First-principles data

Calculations on BaAg2TiF8 [P2/m] (+0.75% biaxial strain in the (100) plane) with B3PW91 yield a theoretical minimum direct energy gap of 4.029 eV. With BLYP+D3, we obtain for LiBa4CuC2O10 [I-42m] (+0.75% uniaxial strain along [100]) a theoretical minimum direct energy gap of 1.585 eV. With hybrid DFT (HSE06), we obtain for Cs2PdH4 [P42/mnm] (+3.6% uniaxial strain along [001], other dimensions held) a theoretical minimum direct energy gap of 4.137 eV. Calculations on monoclinic PdLiCsO₂ [C2/m] with HISS yield a theoretical minimum direct energy gap of 3.052 eV and a harmonic average of the effective mass of holes over crystal directions of 2.321 m_0. With DD-RSH-CAM, we obtain for trigonal ZnGeTeO₆ [P312] a theoretical minimum direct energy gap of 5.770 eV. Calculations on trigonal ordered AlP₀.₅Sb₀.₅ [P3m1] (+1% biaxial strain in the (0001) plane) with PBEsol+D3(BJ) yield a theoretical minimum direct energy gap of 0.225 eV. Calculations on β-gallium(III) selenide (+4.5% biaxial strain in the (010) plane, other dimensions held) with DD-RSH-CAM yield a theoretical minimum direct energy gap of 2.204 eV. Experiment gives unstrained Ga2Se3 (β, Cc) a band gap of 1.98 eV (300 K, electrical). Calculations on cubic Zn₃CaSe₄ [P4̄3m] with hybrid DFT (HSE06) yield a theoretical minimum direct energy gap of 2.382 eV. With hybrid DFT (HSE06), we obtain for orthorhombic ordered AlAs₀.₇₅Sb₀.₂₅ [Pmm2] (+1% biaxial strain in the (001) plane) a theoretical minimum direct energy gap of 1.524 eV. With hybrid DFT (HSE06), we obtain for rhombohedral PbBaTe₂ [R3m] a theoretical minimum direct energy gap of 1.938 eV and a harmonic average of the effective mass of holes over crystal directions of 1.161 m_0. Calculations on cubic OsLaNaH₆ [F4̄3m] with HLE16 (remark: doubtful) yield a theoretical minimum direct energy gap of 1.090 eV. Calculations on 1T-HfSe2 [P-3m1] (-0.5% uniaxial strain along [11-20]) with HSE06+D3(BJ) yield a theoretical minimum direct energy gap of 2.187 eV. In experiments on unstrained HfSe2 (1T, P-3m1), the smallest direct gap is 2.02 eV (reflectivity). With hybrid DFT (HSE06), we obtain for tetragonal B₂CSe [I4̄2d] a theoretical minimum direct energy gap of 1.568 eV. Calculations on orthorhombic ordered Sc₀.₂₅In₀.₅Al₀.₂₅N [Cmmm] (at 3 GPa) with RS-DDH yield a theoretical minimum direct energy gap of 2.101 eV. With DD-r2SCANH, we obtain for monoclinic ordered Ba₀.₅Sr₀.₅SnS₂ [P2/m] a theoretical minimum direct energy gap of 2.081 eV. With hybrid DFT (HSE06), we obtain for orthorhombic GaLiSSe [I2₁2₁2₁] (-2% biaxial strain in the (010) plane) a theoretical minimum direct energy gap of 3.717 eV, a ΔE vs. the undeformed cell of 3.790 meV/atom and a direction-averaged in-plane stress σip (positive for tension) of -1.435 GPa. With r2SCANh+SOC, we obtain for beta-ZrBaP₂O₈ a theoretical minimum direct energy gap of 5.544 eV. With DFT-PBEsol, we obtain for orthorhombic TaScN₂O [Fmm2] a theoretical minimum direct energy gap of 1.378 eV. With HSE06+D3, we obtain for trigonal Ga₂Mg₂S₃Te₂ [P3̄m1] a theoretical minimum direct energy gap of 2.917 eV. With DFT (r2SCAN), we obtain for CdZnPb2SbP3 [P1] (at 8 GPa) (remark: doubtful: the gap is so narrow that the bands may be crossed or inverted) a theoretical minimum direct energy gap of 0.134 eV. Calculations on rhombohedral SbN₉ [R3̄] (at 6 GPa) with ωB97X yield a theoretical minimum direct energy gap of 7.316 eV. With DD-PBE0, we obtain for rhombohedral potassium hexafluoroarsenate [R3̄] (-3% uniaxial strain along [0001]) a theoretical minimum direct energy gap of 12.39 eV. With DFT (r2SCAN), we obtain for rhombohedral potassium hexafluorobromate [R3̄m] a theoretical minimum direct energy gap of 4.068 eV. Calculations on Mo2WSe6 [Cm] (at 1 GPa) with HSE06+D3 yield a theoretical minimum direct energy gap of 1.658 eV.